Calculated properties

orthorhombic TaMoIrCo5 [Amm2], biaxially strained by +1% in the (001) plane | r²SCAN (remark: doubtful) | electronic DOS in a window of about ±0.2 eV centered on the Fermi energy 0.631 states/eV per atom | DOS spin polarization near EF -10.50 % | highest spin moment of any atom 1.213 μ_B
tetragonal ZnCdO2 [P4/mmm], ε_biax = +3.6% in the (100) plane, all other strains zero | SCAN | electronic DOS in a window of about ±0.2 eV centered on the Fermi energy 0.098 states/eV per atom | ΔE vs. the undeformed cell 29.90 meV atom⁻¹ | avg. in-plane stress (+ = tension) 11.19 GPa
monoclinic PtRhCo2 [P2/m] | WC | electronic DOS in a window of about ±0.2 eV centered on the Fermi energy 1.382 states/eV per atom | mean Fermi speed 2.420 10⁵ m/s | DOS spin polarization near EF -56.85 % | highest spin moment of any atom 1.944 μ_B
tetragonal LuPtSn2 [P4/mmm] | WC | electronic DOS in a window of about ±0.2 eV centered on the Fermi energy 0.466 states/eV per atom | mean Fermi speed 6.951 10⁵ m/s
tetragonal WMoO6 [P4/mmm], P = 10 GPa | PBEsol | electronic DOS in a window of about ±0.2 eV centered on the Fermi energy 0.073 states/eV per atom
rhombohedral TiCrC [R3m] | PBE | electronic DOS in a window of about ±0.2 eV centered on the Fermi energy 0.855 states/eV per atom | mean Fermi speed 2.288 10⁵ m/s | elastic tensor component C11 318.9 GPa | elastic tensor component C12 92.20 GPa | elastic tensor component C13 138.0 GPa | elastic tensor component C33 263.7 GPa
tetragonal HfZrC2 [P4/mmm], ε_[001] = -3.6%, uniaxial | PW91 | electronic DOS in a window of about ±0.2 eV centered on the Fermi energy 0.130 states/eV per atom
O'3-sodium nickel dioxide, biaxially strained by -1.2% in the (001) plane | LDA | electronic DOS in a window of about ±0.2 eV centered on the Fermi energy 0.314 states/eV per atom | mean Fermi speed 1.403 10⁵ m/s | DOS spin polarization near EF 76.24 % | highest spin moment of any atom 0.694 μ_B; vs experimental value: unstrained NaNiO2 (monoclinic Jahn-Teller distorted layered structure, C2/m): ordered moment = 1 μB (powder, for Ni, neutron diffraction)
CuCoSeTe, 2D form, at the lattice parameters of FeCoSeTe | revPBE | electronic DOS in a window of about ±0.2 eV centered on the Fermi energy 0.856 states/eV per atom | DOS spin polarization near EF -44.68 % | highest spin moment of any atom 1.711 μ_B
tetragonal NbTaC2 [P4/mmm], at the lattice parameters of HfTaC2 | LDA+SOC | electronic DOS in a window of about ±0.2 eV centered on the Fermi energy 0.361 states/eV per atom | mean Fermi speed 8.042 10⁵ m/s
hexagonal WNbS4 [P-6m2], P = 1.5 GPa | LDA | electronic DOS in a window of about ±0.2 eV centered on the Fermi energy 0.427 states/eV per atom
hexagonal gallium monotelluride (GaTe) [P6_3/mmc], at the lattice parameters of GaSe | r²SCAN+rVV10 | electronic DOS in a window of about ±0.2 eV centered on the Fermi energy 0.026 states/eV per atom
C49 TiSi2 [Cmcm], +1.5% biaxial strain in the (010) plane | vdW-DF-C09 | electronic DOS in a window of about ±0.2 eV centered on the Fermi energy 0.279 states/eV per atom
monoclinic SiSn [Cm], biaxially strained by +1% in the (010) plane | PBEsol | electronic DOS in a window of about ±0.2 eV centered on the Fermi energy 0.068 states/eV per atom | ΔE vs. the undeformed cell 1.893 meV atom⁻¹ | avg. in-plane stress (+ = tension) 1.210 GPa
CuO [P42/mmc], +4.5% biaxial strain in the (100) plane | TPSS | electronic DOS in a window of about ±0.2 eV centered on the Fermi energy 0.557 states/eV per atom | mean Fermi speed 3.002 10⁵ m/s
SnGeSi [C2/m], +0.5% biaxial strain in the (001) plane | PBEsol | electronic DOS in a window of about ±0.2 eV centered on the Fermi energy 0.084 states/eV per atom | ΔE vs. the undeformed cell 0.391 meV atom⁻¹ | avg. in-plane stress (+ = tension) 0.591 GPa
HfNbN2 [C2/m] | PBE | electronic DOS in a window of about ±0.2 eV centered on the Fermi energy 0.344 states/eV per atom
tetragonal MnFePt2 [I-4m2] | PBEsol (remark: not the ground state) | electronic DOS in a window of about ±0.2 eV centered on the Fermi energy 0.821 states/eV per atom | mean Fermi speed 2.995 10⁵ m/s | DOS spin polarization near EF -20.73 % | highest spin moment of any atom 3.466 μ_B
orthorhombic elemental selenium (Se) [Pbam] | PBE+D3(BJ) | electronic DOS in a window of about ±0.2 eV centered on the Fermi energy 0.475 states/eV per atom | energy relative to the P3121 phase 99.30 meV atom⁻¹
LiBOTe [Pmm2] | PBEsol | electronic DOS in a window of about ±0.2 eV centered on the Fermi energy 0.212 states/eV per atom | mean Fermi speed 8.220 10⁵ m/s
trigonal MoSiC2 [P3m1], biaxially strained by +2.4% in the (0001) plane | r²SCAN | electronic DOS in a window of about ±0.2 eV centered on the Fermi energy 0.297 states/eV per atom | mean Fermi speed 3.410 10⁵ m/s | ΔE vs. the undeformed cell 18.70 meV atom⁻¹ | avg. in-plane stress (+ = tension) 10.22 GPa
orthorhombic SbBN2 [Pmmn], at the lattice parameters of AlBN2 | LDA | electronic DOS in a window of about ±0.2 eV centered on the Fermi energy 0.137 states/eV per atom
trigonal Nb2SSe3 [P3m1] | r²SCAN+rVV10 | electronic DOS in a window of about ±0.2 eV centered on the Fermi energy 0.874 states/eV per atom
monoclinic MoReSe4 [Cm] | r²SCAN | electronic DOS in a window of about ±0.2 eV centered on the Fermi energy 0.399 states/eV per atom
tetragonal gold (Au) [I4/mmm] | PBEsol | electronic DOS in a window of about ±0.2 eV centered on the Fermi energy 0.284 states/eV per atom | mean Fermi speed 13.74 10⁵ m/s | E − E_fcc 13.87 meV atom⁻¹
rhombohedral AlBNAs [R3m], P = 0.5 GPa | r²SCAN+rVV10 | electronic DOS in a window of about ±0.2 eV centered on the Fermi energy 0.141 states/eV per atom
orthorhombic CoAg2Cu [Pmm2] | WC | electronic DOS in a window of about ±0.2 eV centered on the Fermi energy 0.942 states/eV per atom | DOS spin polarization near EF -67.34 % | highest spin moment of any atom 1.655 μ_B
orthorhombic Ni3Au2Cd3 [Pmmm], biaxially strained by +1.6% in the (001) plane | r²SCAN (remark: doubtful) | electronic DOS in a window of about ±0.2 eV centered on the Fermi energy 0.370 states/eV per atom
inverse perovskite Sc3InC | PW91 (remark: doubtful) | electronic DOS in a window of about ±0.2 eV centered on the Fermi energy 0.150 states/eV per atom
TiTaAlC [P-6m2] | LAK | electronic DOS in a window of about ±0.2 eV centered on the Fermi energy 0.321 states/eV per atom
hexagonal Ta2Nb3N5 [P-6m2], biaxially strained by +1.2% in the (0001) plane | PBEsol (remark: doubtful) | electronic DOS in a window of about ±0.2 eV centered on the Fermi energy 0.091 states/eV per atom
tetragonal HfZrN2 [P4/mmm], biaxially strained by -2% in the (001) plane | PBEsol | electronic DOS in a window of about ±0.2 eV centered on the Fermi energy 0.297 states/eV per atom | mean Fermi speed 10.28 10⁵ m/s | ΔE vs. the undeformed cell 21.24 meV atom⁻¹ | avg. in-plane stress (+ = tension) -15.14 GPa